compound & symmetry & case & lab value & method & remark & vacuum work function [eV] \\
\hline
Cu$_{2}$LaSi$_{2}$(100) slab & I4/mmm & 6.2 Å slab & - & PBE & - & 3.86 \\
Fe$_{2}$BaS$_{4}$(100) slab & I4/m & 10.9 Å slab & - & LDA & doubtful & 4.64 \\
Sn & Cmce & (001) surface, 6.5 Å film & Sn (β, I41/amd): work function 4.5 eV (outgassed surface, photoelectric threshold) & PBE & - & 4.12 \\
beta1-NiZn & P4/mmm & (110) surface, 9.4 Å film & - & PBEsol & - & 4.61 \\
FeB-type TiSi(010) slab & - & 9.1 Å slab & - & r²SCAN & - & 3.91 \\
WNbO$_{4}$(100) slab & P$\bar{4}$2$_{1}$m & 9.9 Å slab & - & PBE & doubtful & 5.04 \\
SnTiS$_{4}$ & P2/m & two-dimensional (2D) nanosheet, N = 2 layers & - & vdW-DF-cx & - & 6.44 \\
Al$_{4}$ZnCu(100) slab & I422 & 9.3 Å slab & - & AM05 & - & 3.96 \\
Cd$_{4}$S$_{3}$Te(11$\bar{2}$0) slab & R$\bar{3}$m & 9.7 Å slab & - & r²SCAN+D3(BJ)-ATM & - & 5.00 \\
FeSe & P63/mmc & (11-20) surface, 3.7 Å film & FeSe (P4/nmm): work function 5.05 eV (on the (001) face, by laser photoemission, on a cleaved crystal) & PBEsol & - & 4.66 \\
CuSr$_{2}$O$_{2}$I$_{2}$ & - & two-dimensional (2D) nanosheet & - & PBEsol & - & 6.09 \\
SnCu$_{2}$Ag(11$\bar{2}$0) slab & P$\bar{6}$m2 & 6.1 Å slab & - & r²SCAN & doubtful: the cells may differ in a second way, such as a distortion that only some of them made, so their differences needn't come from the stated change & 4.33 \\